Computed values

r²SCAN gives CrFeAsO5 (C2/c) a max. atomic spin moment m_s of 3.700 Bohr magnetons.
PBE+U gives CoLi2F5 (C2/c) a max. atomic spin moment m_s of 3.260 Bohr magnetons.
LDA (VWN) gives chromium dibromide (C2/m) (remark: not the ground state) a max. atomic spin moment m_s of 3.517 Bohr magnetons.
HSE predicts that Cr2TiS4 (C2/m) (+2% uniaxial strain along [001], other dimensions held) has a max. atomic spin moment m_s of 2.811 Bohr magnetons.
PBE+U predicts that CrCoBa3O6 (R-3c) has a max. atomic spin moment m_s of 2.950 Bohr magnetons.
r²SCAN predicts that CrAg5O4 (Pmn21) has a max. atomic spin moment m_s of 1.790 Bohr magnetons.
GGA-PBEsol gives silver chromium disulfide (C2/m) ((001)-plane biaxial strain: -1.2%) a max. atomic spin moment m_s of 2.583 Bohr magnetons, an elastic strain energy of 2.754 meV/atom and a mean biaxial stress (tension positive) of -1.938 GPa. In the lab, AgCrS2 (R3m) shows an ordered moment of 2.66 μB (for Cr, at 1.5 K, by neutron diffraction, on a powder).
WC gives Ce2GdO3 (P-3m1) a max. atomic spin moment m_s of 6.815 Bohr magnetons.
PBE+U gives Fe6Ca2SrO12 (P-6) a max. atomic spin moment m_s of 4.260 Bohr magnetons.
PBE+U gives Mn3Rb2Ge5O14 (P1) a max. atomic spin moment m_s of 4.600 Bohr magnetons.
r²SCAN gives FeMgO2 (Pmmm) ((001)-plane biaxial strain: -0.5%) a max. atomic spin moment m_s of 3.518 Bohr magnetons.
r²SCAN+rVV10 gives VCoAsO6 (Cc) a max. atomic spin moment m_s of 2.504 Bohr magnetons.
PBE+U predicts that FeRbAs3O9 (P-6c2) has a max. atomic spin moment m_s of 3.760 Bohr magnetons.
revPBE gives a nanosheet of GeCrTe3 a max. atomic spin moment m_s of 3.562 Bohr magnetons.
r²SCAN+rVV10 gives MnS (Cmc21) (+1% uniaxial strain along [001]) a max. atomic spin moment m_s of 4.162 Bohr magnetons. Experimentally, unstrained MnS (α, Fm-3m) has an ordered moment of 5 μB (for Mn, 4.2 K).
PBE+U predicts that Sn3Ni2O8 (C2) has a max. atomic spin moment m_s of 1.770 Bohr magnetons.